{"formula": "TiWCN", "sg": "P2/m, No. 10", "xc": "TPSS", "remark": "doubtful: it includes the strain energy of another functional's geometry", "formation energy per atom [eV/atom]": -0.71}
{"formula": "CoTaSi2", "sg": "Pmmm", "xc": "PET-OMat-S (machine-learned potential)", "formation energy per atom [eV/atom]": -0.22}
{"formula": "ordered Mg0.25Hg0.75Te", "sg": "Cm, No. 8", "xc": "DFT-PBE", "remark": "doubtful: it includes the strain energy of another functional's geometry", "formation energy per atom [eV/atom]": -0.35}
{"formula": "TiTaRu2 intermetallic", "sg": "P4/mmm, No. 123", "xc": "DFT-PBEsol", "formation energy per atom [eV/atom]": -0.52}
{"formula": "sodium lithium tantalum oxide NaLiTa2O6", "sg": "Cmmm, No. 65", "xc": "DFT-PBEsol", "formation energy per atom [eV/atom]": -2.71}
{"formula": "lead zirconium titanium oxide Pb3ZrTi2O9", "sg": "Pmm2, No. 25", "xc": "DFT-PBE", "formation energy per atom [eV/atom]": -2.39}
{"formula": "TiCo", "sg": "P-6m2", "xc": "DFT (LDA)", "formation energy per atom [eV/atom]": -0.10, "experiment": "TiCo (Pm-3m): formation enthalpy -82.6 kJ/mol (298 K, direct synthesis calorimetry)"}
{"formula": "TiHf2CN2", "sg": "I4mm, No. 107", "xc": "PW91", "remark": "doubtful: it includes the strain energy of another functional's geometry", "formation energy per atom [eV/atom]": -1.68}